DFT results

Calculations on MgCdCoAs2O8 (P1) with PBEsol+DMFT yield a maximum dynamically screened moment of a d shell in the paramagnetic state of 2.887 μ_B and a maximum equal-time d-shell moment of 2.910 μ_B. With rev-vdW-DF2, we obtain for YCuSi (yttrium copper silicide) (P63/mmc) an atomic volume of 18.5 Å^3/atom. Experiment gives it a volume of 18.49 Å³/atom (diffraction). With DFT-HSE06, we obtain for BaSrTi2O6 (BST50) (Pmm2) a calculated band-gap energy of 3.68 eV. Measurements on Ba0.5Sr0.5TiO3 (alloy, Pm-3m) find an optical gap of 3.96 eV (film). Calculations on Ag2In2S3Te (C2) with DFT-HSE06 yield a formation energy of -0.50 eV atom⁻¹. With SevenNet-0 (machine-learned potential), we obtain for Hf6C2B (P-31c) an atomic volume of 17.0 Å^3/atom. With DFT-HSE06, we obtain for Rb2LaBiS4 (rubidium lanthanum bismuth sulfide) (P2/m) (pressure: 1 GPa) a calculated minimum direct band gap of 2.935 eV and a directionally averaged hole effective mass (harmonic mean) of 0.654 m0. Calculations on Sc3CoPb3Ge2 (P-62m) with DFT-PBEsol yield a formation energy of -0.27 eV atom⁻¹. Calculations on monoclinic scandia (pressure: 6 GPa) with r2SCAN+D3(BJ) yield an atomic volume of 10.6 Å^3/atom. As measured, Sc2O3 (Ia-3) at ambient pressure has a volume of 11.92 Å³/atom (diffraction). Calculations on Na4Y2ScInTe8 (C2/m) with B1WC yield a calculated band-gap energy of 0.24 eV. With DFT-PBEsol, we obtain for K3AlF6 (potassium hexafluoroaluminate) (R-3) (remark: doubtful) a directionally averaged hole effective mass (harmonic mean) of 7.239 m0. With r2SCAN+rVV10, we obtain for Ba2NiAs2 (barium nickel arsenide) (I4/mmm) a calculated band-gap energy of 0.00 eV. With DFT-r2SCAN, we obtain for MgV2O6 (magnesium metavanadate) (C2/m) an absorption edge at α = 10 μm⁻¹ of 3.417 eV, a refractive index at 589 nm of 2.325, a 589 nm extinction coefficient of 0.000 and a refractive index at 193 nm of 1.821.